PBEsol predicts that Na₂InBiCl₆ (R3) has a min. optical phonon freq. at Γ (imag. as negative) of 47.12 1/cm, an average high-frequency dielectric constant of 3.772, a long-wavelength refractive index n∞ averaged over polarisation directions of 1.942 and an optical birefringence (extraordinary minus ordinary) of 0.014.

PBEsol predicts that Hf₄Ga₃Si₅ (Cm) has a formation energy of -0.6 eV per atom.

PET-OMat-S (machine-learned potential) gives Zr₅TaAu₂ (P4̄m2) a volume per atom of 21 Å³ per atom.

r2SCAN gives BaSrPdAg (Amm2) ((001)-plane biaxial strain: -1%) a volume per atom of 31 Å³ per atom.

r2SCAN predicts that LuCoIrGe₂ (I4̄m2) ((001)-plane biaxial strain: -1.5%) has a volume per atom of 16 Å³ per atom.

PBEsol predicts that ordered Mg₀.₈Cd₀.₂S (R3m) has a formation energy of -1.3 eV per atom.

PET-OMat-S (machine-learned potential) predicts that CsGaSbH (P3m1) has a bulk elastic modulus of 23 GPa.

HSE06 predicts that Cd5S3Te2 (I-4m2) (-2.25% uniaxial strain along [001]) has a calculated lowest direct band-gap energy E_dir of 1.402 eV, a ΔE vs. the undeformed cell of 1.112 meV per atom and an axial stress under uniaxial loading (tensile positive) of -0.526 GPa.

r2SCAN gives YMnAl₂ (Cmcm) a min. optical phonon freq. at Γ (imag. as negative) of 116.8 1/cm.

PBEsol predicts that Sn2Se3S (C2) has a harmonic mean of the directional hole effective masses of 0.369 mₑ, a Hill-averaged shear modulus GH of 7.65 GPa, a polycrystalline Young's modulus (Hill) of 19.27 GPa, a maximum zone-centre vibrational frequency of the computational cell of 320.7 1/cm, an enthalpy of mixing ΔH_mix from the I4̄2d end members SnSe₂ and SnS₂ of 1.272 meV per atom and a νH of 0.259.

Measurements on In (I4/mmm) find a resistivity of 8.33 μΩ cm (in the basal plane, 298 K), a resistivity of 8 μΩ cm (tetragonal, single crystal, along c, 298 K) and an electron–phonon coupling constant of 0.805 (inversion of superconducting tunnelling spectra). PBEsol predicts that bct indium has a phonon resistivity ρph perpendicular to c at room temperature of 7.400 μΩ·cm, a c-axis ρe-ph at room temperature of 7.694 μΩ·cm, a dimensionless electron–phonon coupling λel-ph of 0.872 and an electronic MFP λe (T = 300 K) of 10.00 nm.

In the lab, Cd0.6Zn0.4Te (alloy, F-43m) shows a band gap of 1.84 eV (film, 4.5 K, exciton photoluminescence plus binding energy). HSE06 gives ordered Cd₀.₆Zn₀.₄Te (I4̄m2) a calculated energy gap of 1.7 eV.

PBEsol predicts that MgRuIrSn (F4̄3m) has a volume per atom of 15 Å³ per atom.

optPBE-vdW gives Mo₃S₅Se (P3m1) a me* of 0.69 mₑ.

r2SCAN predicts that W₂Co₆Al₃Cu (I4mm) has a formation energy of -0.1 eV per atom.

r²SCAN+D3(BJ)-ATM predicts that Li2GaRhO4 (P2/m) (on the lattice of Li2InRhO4) has an average high-frequency dielectric constant of 4.775 and a long-wavelength refractive index n∞ averaged over polarisation directions of 2.185.

PET-OMat-S (machine-learned potential) gives Hf₈AlPb₃ (P422) a bulk elastic modulus of 96 GPa.

r²SCAN+SOC gives ordered Ba₀.₅Sr₁.₅Zn (P4mm) (+2% [001] uniaxial strain) a volume per atom of 39 Å³ per atom.

Experiment gives Ca3NSb (cubic antiperovskite, Pm-3m) at ambient pressure a = 4.854 Å. PBEsol predicts that Ca₃NSb (Pm3̄m) (P = 3 GPa) has a lattice constant a of 4.732 angstrom, a ρ_calc of 4.013 g/cc, an average nearest-neighbor distance ⟨dNN⟩ of 2.562 angstrom, a minimum first-shell coordination distance d_min of Ca of 2.366 angstrom, a longest Ca bond length in the first coordination shell of 2.366 angstrom and a relative volume variation of -4.286 %.

PET-MAD-S 1.6 (machine-learned potential) gives In5Al2As5Sb2 (R3m) a formation energy of -0.4 eV per atom.

PET-MAD-S 1.6 (machine-learned potential) gives YScCSe (P3̄m1) a second-order elastic constant C44 of 76.88 GPa, a νH of 0.194, a polycrystalline longitudinal sound velocity of 6.287 km/s, an isotropic aggregate VS of 3.875 km/s and an elastic Debye temperature θD of 482.8 K.

PBEsol gives Ta2VC3 (P4/nmm) a bulk elastic modulus of 328 GPa.

MACE-MPA-0 (machine-learned potential) gives Pb₃Zn₂SeSTe₃ (Cm) a bulk elastic modulus of 17 GPa.

r2SCAN predicts that MgCd5S6 (Cm) (-2.4% biaxial strain in the (010) plane) has a volume per atom of 24 Å³ per atom.

PBEsol predicts that SrAuBi (P6̄m2) has a formation energy of -0.7 eV per atom.

r2SCAN predicts that CsRb₂Cl₃ (P3̄m1) (remark: without LO-TO splitting) has a maximum zone-center phonon frequency (no LO-TO splitting) of 152 1/cm.

PET-MAD-S 1.6 (machine-learned potential) gives MgYPt₂ (P4/mmm) a Hill-averaged shear modulus GH of 35.39 GPa, a polycrystalline Young's modulus (Hill) of 95.33 GPa, a second-order elastic constant C11 of 129.8 GPa, a second-order elastic constant C12 of 82.12 GPa, a second-order elastic constant C13 of 93.85 GPa and a second-order elastic constant C33 of 138.8 GPa.

PET-MAD-S 1.6 (machine-learned potential) predicts that ordered Ba₀.₅Ca₀.₅NbB₄ (Immm) has a volume per atom of 11 Å³ per atom.

HSE06 gives Ac4Se3STe2 (Cm) a volume per atom of 35 Å³ per atom.

rev-vdW-DF2 predicts that ordered Ge₀.₄Sn₀.₆S₀.₈Se₁.₂ (P3m1) (remark: doubtful: it relaxed to a cell whose proportions differ from the given one's by over 8%) has a formation energy of -0.3 eV per atom.

r²SCAN+D3(BJ) predicts that AuGaTe2 (P1) (+1% biaxial strain in the (001) plane, other dimensions held) (remark: without LO-TO splitting) has a maximum zone-center phonon frequency (no LO-TO splitting) of 239 1/cm.

r2SCAN gives Lu₃SeS₂ (P3̄m1) a resistivity ρ at 300 K of 49 μΩ·cm.